At the r²SCAN level, SrCu2RhN3 (P4/nmm) shows an E_f of -0.07 eV/atom.
At the r2SCAN+rVV10 level, Sn3O2 (P21) shows an E_f of -1.10 eV/atom.
According to r²SCAN, Fe4PbTeO9 (Pmc21) has a highest magnetic moment on any atom of 3.75 Bohr magnetons, a magnetisation μ_0M of 0.00 T and a lowest energy among non-FM spin configurations, referenced to FM of -274 meV per magnetic atom.
According to r2SCAN+rVV10, Hg3MgO4 (C2) has a calculated E_g of 1.11 eV.
At the G₀W₀@r2SCAN level, CHPNF5 (Pnma) shows a calculated spin-orbit-corrected G0W0 minimum direct gap of 12.92 eV and a calculated minimum direct gap minus fundamental gap from G0W0 with spin-orbit coupling of 0.06 eV.
At the HSE level, BeO (P42/mnm) shows a calculated lowest direct bandgap of 9.18 eV. When BeO (wurtzite, P63mc) is measured, the band gap is 10.6 eV.
According to r²SCAN, CrN (P-6m2) has an atomic volume of 8.5 Å³/atom. As measured, CrN (Fm-3m) has a volume of 8.92 Å³/atom (diffraction).
At the r²SCAN level, ScGaO (P4/nmm) shows a magnetization M of 0.00 Bohr magnetons per atom.
At the r²SCAN level, the (10-1) surface plane of AlNiCo3Si3 (P1) (ISPIN = 1) shows a surface formation energy of 2.23 J/m2.
According to r²SCAN, KNa2NiO2 (I4/mmm) has a bulk modulus K of 45 GPa.
At the r2SCAN+U level, Fe3CuO6 (Ia-3) shows a stabilisation energy of non-collinear magnetic order with respect to the lowest-energy collinear order of 0.0 meV per magnetic atom, a stabilisation energy of non-collinear magnetic order at fixed crystal structure of 0.9 meV per magnetic atom, a noncoplanar stabilization energy relative to the most stable coplanar or collinear spin configuration of 0.0 meV per magnetic atom, an energy lowering from the trial's own spin structure to the most stable one found, whether collinear or non-collinear of 2.1 meV per magnetic atom, a m_net per magnetic atom (spins free to rotate) of 0.00 Bohr magnetons and a net magnetization after relaxing the spin orientations of 0.00 T.
According to r²SCAN, BaRuBe12 (Fm-3c) has a calculated E_g of 0.00 eV.